First-principles data

Task: estimate the DFT-r2SCAN result for Fe5Pt [Cmmm].
Answer: B0 195 GPa

Task: estimate the DFT-r2SCAN result for CsCuO [Cmcm].
Answer: B0 23 GPa

Q: What does DFT-r2SCAN give for LuTiO3Br [C2/m]?
A: The B0 is 96 GPa.

Q: What does DFT-r2SCAN give for Hf5PdSb3 [P63/mcm]?
A: The B0 is 133 GPa.

Task: estimate the DFT-r2SCAN result for HfZr4N4 [I4/m].
Answer: B0 223 GPa

Q: What does DFT-r2SCAN give for Y2Fe3Al [R-3m]?
A: The B0 is 85 GPa.

Q: What does DFT-PBEsol give for Ti5MoN6 [C2/m]?
A: The B0 is 313 GPa.

Q: What does DFT-r2SCAN give for SrIrIn2 [Cmcm]?
A: The B0 is 61 GPa.

Task: estimate the r²SCAN+rVV10 result for CdInSbTe [Pmn21].
Answer: B0 44 GPa

Task: estimate the DFT-PBEsol result for AlB2-type TaB2.
Answer: B0 320 GPa
Experimentally, TaB2 (P6/mmm) has a bulk modulus of 336.3 GPa (AlB2-type hexagonal, powder, equation of state from high-pressure X-ray diffraction).

Task: estimate the DFT-r2SCAN result for Ca12(SO)(O2)5F12 [P1].
Answer: B0 88 GPa

Q: What does DFT-r2SCAN give for CsYGeS4 [P21]?
A: The B0 is 25 GPa.